Simulation summary

orthorhombic RhTaGe (Pnma, orthorhombic), (101) facet | r²SCAN | surface formation energy: 2.4 J/m²
orthorhombic HgTb6Se4 (Cmcm, orthorhombic), (130) facet | r²SCAN+rVV10 | surface formation energy: 0.9 J/m²
magnetite (ferroferric oxide) | r²SCAN | volume per atom: 10 Å³/atom; vs measured: volume 10.58 Å³/atom (293 K, diffraction)
trigonal MgBaO2 (P3121, trigonal), Co in an interstitial position | r²SCAN, against HSE06's band edges | donor ionisation energy (EC − ED): 0.86 eV | depth of the defect's deepest level from the nearer band edge: 2.27 eV
rhombohedral NiFe8 (R-3, rhombohedral) | r²SCAN | crystallographic density Dx: 8.04 g/cm3 | decomposition energy (negative if stable): 6 meV/atom | cohesion energy: 4.70 eV/atom | density of states at the Fermi level: 0.47 per eV per atom
orthorhombic TaCu3Te2S2 (Cmm2, orthorhombic), (110) facet | r²SCAN (remark: may be polar) | surface formation energy: 0.6 J/m²
Cu2ZrCl6 (P1) | r²SCAN+D4 | E_f: -1.5 eV/atom
orthorhombic Ga3Zn2Tb2 (Cmcm, orthorhombic) | r²SCAN | volume per atom: 20 Å³/atom
trigonal TlIn11P12F72 (P-3m1, trigonal) | r²SCAN | E_f: -2.6 eV/atom
hexagonal TaScN2 (P63/mmc, hexagonal), Al in an interstitial position | r²SCAN | difference in total cell magnetic moment (with minus without one interstitial Al atom): 0.00 μB
triclinic arsenic pentaselenide (P-1, triclinic), (001) facet | r²SCAN | surface formation energy: 0.0 J/m²
CoRu7 (P-6m2) | r²SCAN | elongation of the equilibrium morphology: 1 | equilibrium morphology flatness: 1.07 | weighted surface energy of the Wulff shape: 3.05 J/m² | formation energy of a 5 nm nanoparticle: 0.389 eV/atom | Wulff shape sphericity Ψ: 0.96
Ba5Bi2O2 (P4/mmm) | r²SCAN | crystallographic density Dx: 6.08 g/cm3 | decomposition energy (negative if stable): 38 meV/atom | cohesion energy: 4.17 eV/atom
tetragonal TiBa24Si7O40 (I-4m2, tetragonal) | r²SCAN | Debye average elastic wave velocity (vm): 2.94 km/s | highest acoustic velocity v_max over all propagation directions: 5.14 km/s | minimum sound velocity over all directions: 2.31 km/s | polycrystalline acoustic impedance: 27.9 MRayl | κ_min (Cahill, 300 K): 0.79 W/(m K)
hexagonal Al3LuC3 (P63/mmc, hexagonal), (0001) facet | r²SCAN (remark: may be polar) | surface formation energy: 2.0 J/m²
monoclinic VTi2O5 (C2/c, monoclinic), start: r²SCAN | spin-polarised G₀W₀@r²SCAN | r²SCAN-based G₀W₀ offset of the lowest unoccupied d level above the conduction band edge: 0.00 eV